Simulation summary

Crystal, Space group, Theory, Result, experiment
NaCl (common salt), -, r²SCAN0, average volume per atom 21.9 Å^3/atom, "volume 22.43 Å³/atom (298 K, diffraction)"
YAgTe2 (yttrium silver telluride), No. 156, r²SCAN+rVV10, calculated minimum vertical gap between the valence and conduction bands 1.96 eV, -
half-Heusler TaRhSn, -, r²SCAN+rVV10, density 11.55 g/cc; energy above the lowest-energy combination of other phases -94 meV/atom; E_coh 6.34 eV/atom, -
CaFe2O4 (monocalcium ferrite), No. 160, r2SCAN, density 4.26 g/cc; E_coh 5.29 eV/atom, CaFe2O4 (Pnma): density 4.68 g/cm³
P4N4Br8, No. 82, r²SCAN+rVV10, total (electronic + ionic) dielectric constant 4.1, -
Pb3GeTe4, No. 166, HSE06, calculated minimum vertical gap between the valence and conduction bands 1.03 eV, -
KMn2SnO6 (potassium manganese tin oxide), No. 63, PBE, formation energy from the elements -1.66 eV/atom, -
Cs4MgP2 (cesium magnesium phosphide), No. 166, HSE06, calculated minimum vertical gap between the valence and conduction bands 1.50 eV, -
Ag2ZrSe3, C2/m, r²SCAN+rVV10, net magnetic moment μ 0.00 μ_B/atom, -
PdSb2O6, No. 136, r2SCAN, average volume per atom 11.9 Å^3/atom, -
Cs2KLiBr4 (cesium potassium lithium bromide), No. 18, r²SCAN+rVV10, formation energy from the elements -1.91 eV/atom, -
N2S3Br, No. 2, r²SCAN+D4, formation energy from the elements 0.35 eV/atom, -
Be3Hf2O7, P-421m, r2SCAN, density 7.58 g/cc; energy above the lowest-energy combination of other phases 128 meV/atom; E_coh 6.93 eV/atom, -
Be2B6N7, R-3m, r2SCAN, modulus of rigidity 297 GPa; E-modulus 682 GPa, -
BaGa2GeTe6, P1, r²SCAN+rVV10, formation energy from the elements -0.64 eV/atom, -
CaThN2, R-3m, HSE06+D3, formation energy from the elements -1.61 eV/atom, -